Simulation summary

* Al2AsP [Cm]: MACE-MPA-0+D3(BJ) (machine-learned potential) V/N 21.4 Å³ per atom
* ZrSn3S8 [C2/m], Sb substituting for S (site 3 of 4), 12.5% Sb: LDA (remark: doubtful) total magnetic moment per cell 0.203 μ_B, maximum site-projected spin moment 0.030 μ_B
* β-CuAlO2, (100) facet, 5.2 Å film: GGA-PBEsol theoretical direct gap Eg,dir 0.913 eV
* In3As2Sb [Imm2], (100) facet, 6.7 Å film: GGA-PBE ionization energy 4.80 eV
* ZrPtSi2 [Pmn21], (100) facet, 8.1 Å film: PET-OMAD-S (machine-learned potential) E_surf 1.40 J/m²
* clinoenstatite-type MgGeO3, lithium replacing magnesium (Li_Mg) (site 1 of 2), 25% Li: mBJ total magnetic moment per cell 1 μ_B, maximum site-projected spin moment 0.478 μ_B
* layered perovskite KLaTiO4: PET-MAD-S 1.6 (machine-learned potential) V/N 14.2 Å³ per atom [experiment: volume 14.20 Å³/atom (298 K, diffraction)]
* PbSnTe2 [R-3m], (11-20) facet, 9.0 Å film: GGA-PBEsol ionization energy 4.59 eV
* AgNiAu2Sn2 [Cmcm]: PET-OMat-S (machine-learned potential) ΔEf -0.10 eV atom⁻¹
* MgZnO2 [Cm], nitrogen replacing oxygen (N_O) (site 5 of 6), 16.7% N: GGA-PBE total magnetic moment per cell 1 μ_B, maximum site-projected spin moment 0.544 μ_B
* epsilon-FeSi [P213], (001) surface, 6.7 Å film: GGA-PBE (remark: doubtful) work function 4.59 eV
* Ga4Se3S [P3m1], neutral Ga vacancy (site 1 of 4), 32-atom cell: rev-vdW-DF2 (remark: doubtful) total magnetic moment per cell 0.340 μ_B, maximum site-projected spin moment 0.039 μ_B
* orthorhombic GeS [Pnma], sheet, 1 layer: rVV10 energy of cleavage 0.53 J/m²
* LaThW2B8 [Amm2]: revTPSS (remark: doubtful: it includes the strain energy of another functional's geometry) ΔEf -0.56 eV atom⁻¹
* Pt3IrSi4 [Cm]: revTPSS electronic density of states near the Fermi level (within about 0.4 eV) 0.227 states/eV per atom
* rhombohedral graphite (C) [R-3m], sheet, 3 layers: LDA energy of cleavage 0.16 J/m²
* HfZrTiN3 [Imm2]: GGA-PBE V/N 11.2 Å³ per atom
* B1 ScN, (001) facet, 6.8 Å film: GGA-PBE ionization energy 3.50 eV
* TaAlB4 [Pmmm], silicon replacing aluminum (Si_Al), 1 in 4: MACE-MPA-0 (machine-learned potential) substitution energy 2.18 eV
* Mo, (110) film, about 9 Å thick: r²SCAN electronic density of states near the Fermi level (within about 0.2 eV) 0.878 states/eV per atom
* HfSnS4 [P3m1], neutral S vacancy (site 1 of 4), 24-atom cell, from the pure elements: rev-vdW-DF2 formation enthalpy 1.69 eV
* 1T-NiTe2, (10-10) facet, 6.7 Å film: GGA-PBEsol (remark: doubtful) electronic density of states near the Fermi level (within about 0.2 eV) 0.381 states/eV per atom
* InGa5P6 [Cm]: HSE06@PBE theoretical energy gap 2.22 eV
* TaNi3 [Pmmn], (001) surface, 9.0 Å film: r²SCAN mean nearest-neighbor separation 2.469 Å, slab thickness between the outermost nuclei 7.264 Å, minimum interatomic distance 2.445 Å